DFT results

## ordered Sr0.5Ca0.5Pt3O4 in Pm-3, cubic
DFT (PBEsol) results
mean density of states in a window of roughly ±0.4 eV centred on EF: 0.203 states/eV per atom

## m-HfO2, at p = 7.5 GPa
WC results
conduction-band effective mass: 1.28 m_0

## intermetallic AgCu2Sn in Amm2, orthorhombic
r2SCAN meta-GGA results
mean density of states in a window of roughly ±0.2 eV centred on EF: 0.246 states/eV per atom

## Ta6CN2 in P312, trigonal, (10-10) biaxial strain, ε = +1.6%
r2SCAN meta-GGA results
mean density of states in a window of roughly ±0.2 eV centred on EF: 0.291 states/eV per atom
strain energy Es: 11.73 meV per atom
half-trace of the in-plane stress tensor (compression negative): 8.387 GPa

## SnSi6C in Cm, monoclinic
GFN1-xTB (tight binding) results
frequency of the lowest Γ-point optical mode (negative values denote imaginary frequencies): 44.35 cm⁻¹

## intermetallic PtAl in R-3m, rhombohedral
PET-OMat-S (machine-learned potential) results
heat of formation: -0.77 eV atom⁻¹
measured: PtAl (P213): formation enthalpy -47.95 kcal/mol (298 K)

## cubic perovskite BaTiO3, (001) biaxial strain, ε = -1%
PET-OMat-S (machine-learned potential) results
remark: without LO-TO splitting
top zone-centre optical mode: 463 cm⁻¹
measured: unstrained BaTiO3 (P4mm): highest zone-centre phonon 515 cm⁻¹ (single crystal, Raman)

## Hf3SnS8 in P-4m2
WC results
calculated E_gap: 0.00 eV

## intermetallic RuRh2Ni in P3m1, trigonal
DFT (PBE) results
mean density of states in a window of roughly ±0.2 eV centred on EF: 1.439 states/eV per atom
⟨vF⟩: 3.116 10⁵ m/s

## ordered Ga0.5Al0.5As0.5Sb0.5 in Pmm2, orthorhombic, in the GaAlPSb lattice
SCAN results
calculated direct band gap: 0.641 eV

## intermetallic KLaBi in I4/mmm, tetragonal
MACE-MPA-0 (machine-learned potential) results
heat of formation: -0.58 eV atom⁻¹

## intermetallic LiAg2Tl in I4/mmm, tetragonal
WC results
mean density of states in a window of roughly ±0.2 eV centred on EF: 0.317 states/eV per atom

## ordered BaZr0.5Ti0.5O3 in Fm-3m, cubic
BLYP results
average volume per atom: 14.5 Å^3/atom

## ZrSi3O8 in Fmm2, orthorhombic
r2SCAN meta-GGA results
conduction-band effective mass: 0.74 m_0

## titanium oxide (TiO2) in I4_1/amd, tetragonal, in the HfO2 lattice
GLLB-SC results
mh* (harmonic average over directions): 1.274 m_0
measured: unstrained TiO2 (anatase, I41/amd): hole mass 0.8 m_e

## rubidium manganese oxide (Rb4Mn3O6) in P-1, triclinic
PBE+U results
highest spin moment of any atom: 3.720 μ_B